Q: What does CHGNet 0.3.0 (machine-learned potential) give for IrCu2 (I4/mmm, tetragonal) (-1% isotropic strain within the (110) plane)?
A: The strain energy is 1.248 meV atom⁻¹ and the mean in-plane normal stress in the tension-positive convention is -1.579 GPa.

Task: estimate the DFT (PBE) result for Ta2O5 (Cm) (+1.6% uniaxial strain along [001]).
Answer: V/N 13.3 Å³ per atom
Measurements on unstrained Ta2O5 (Pmmm) find a volume of 12.73 Å³/atom (diffraction).